First-principles data

[PBE+D3(BJ)] Sb2Se3 [#62], atomically thin sheet, 1-layer: ΔEf = -0.13 eV/atom
[GGA-PBEsol] MoSiC2 [#156]: ΔEf = 0.29 eV/atom
[MACE-MPA-0+D3(BJ) (machine-learned potential)] AuLiI4 [#14], atomically thin sheet, 1-layer: ΔEf = -0.67 eV/atom
[r2SCAN+rVV10] Mn2NbVO7 [Cm] (remark: doubtful: it includes the strain energy of another functional's geometry): ΔEf = -2.52 eV/atom
[PET-OMat-S (machine-learned potential)] alpha-CsCl [#221]: ΔEf = -2.08 eV/atom [measured: formation enthalpy = -443.1 kJ/mol (298.15 K, evaluated thermochemical data)]
[rev-vdW-DF2] NbMo3Se5Te3 [P3m1]: ΔEf = -0.54 eV/atom
[rev-vdW-DF2] Sn2Ge2SSe3 [#6]: ΔEf = -0.39 eV/atom
[TPSS] Cd2NiCoSb8 [#2] (remark: doubtful: it includes the strain energy of another functional's geometry): ΔEf = 0.01 eV/atom